DFT results

We ran r²SCAN+rVV10 on Li2ZnSe2 (P3m1, No. 156) and found that its hole effective mass in the ab plane is 1.8 m0 and its m*h,∥c is 0.34 m0.

When SrMgZn2In (Imm2, No. 44) is calculated with DFT (r2SCAN), the bare Drude plasma energy is 5.76 eV, the smallest principal Drude plasma energy ħω_p is 5.06 eV, the lowest plasmon frequency is 11.00 eV, the localized surface plasmon resonance quality factor −ε1/ε2 at 633 nm is 0.20, the solar energy absorption of an opaque layer is 34 % and the T_vis of a 10 nm film is 25 %.

When KSeO2F (potassium fluoroselenite) (P21/m, No. 11) is calculated with DFT (r2SCAN), the K 3p orbital occupancy per atom is 6.0, the K 3p-band center vs. VBM (occupied states) is -10.96 eV, the Se 4p orbital occupancy per atom is 2.1, the Se 4p-band center vs. VBM (occupied states) is -4.41 eV, the O 2p orbital occupancy per atom is 4.9 and the O 2p-band center vs. VBM (occupied states) is -1.94 eV.

When CeAg3F7 (Cm, No. 8) is calculated with DFT (r2SCAN), the shortest Ce–F bond length is 2.21 Å and the shortest Ag–F bond length is 2.31 Å.

We ran r²SCAN+U on Cs2CrIF6 (I4/mmm, No. 139) and found that its energy offset ΔE to the next same-spin valence band is 0.26 eV and its energy separation between the spin-up and spin-down valence-band maxima is 0.71 eV.

When NiRuIr3 (P21/m, No. 11) is calculated with DFT (r2SCAN), the Ni 3d orbital occupancy per atom is 8.8, the Ni 3d-band center vs. EF (occupied states) is -2.25 eV, the Ru 4d orbital occupancy per atom is 7.2, the Ru 4d-band center vs. EF (occupied states) is -3.48 eV, the Ir 5d orbital occupancy per atom is 7.8 and the Ir 5d-band center vs. EF (occupied states) is -3.98 eV.

In the lab, CsMnF3 (P63/mmc) shows a refractive index of 1.527 (powder, at 589 nm, in the basal plane, grain immersion). When hexagonal CsMnF3 (P63/mmc) is calculated with r²SCAN+U shifted to the HSE06 gap, the long-wavelength index of refraction is 1.56, the ε∞ is 2.42, the refractive index at a wavelength of 589 nm is 1.57, the optical birefringence (λ → ∞) is 0.002, the Δn at 589 nm is 0.002 and the Abbe number is 74.

We ran DFT (r2SCAN) on MgHfZn17 (R3m) and found that its Zn–Zn nearest-neighbor distance is 2.48 Å, its shortest Mg–Zn bond length is 2.91 Å and its shortest Hf–Zn bond length is 3.00 Å.

When TiNb6Mo5 (Cmmm) is calculated with DFT (r2SCAN), the C_abs/V of a small sphere in water (400–700 nm) is 12 μm²/μm³ and the C_abs/V of a small sphere in water (700–1350 nm) is 3.9 μm²/μm³.

When SrCu4F12 (Im-3, No. 204) is calculated with DFT (r2SCAN), the magnetic moment per atom is 0.00 μ_B/atom.

When MgCuIn (P-62m, No. 189) is calculated with DFT (r2SCAN), the ρλ product along the least favorable axis is 14.2 ×10⁻¹⁶ Ω m².

When Mg4PdAu3 (R-3m, No. 166) is calculated with DFT (r2SCAN), the CIELAB lightness L* is 93, the CIE a* is -2, the CIELAB yellow-blue coordinate b* is 3 and the CIELAB chroma C* is 4.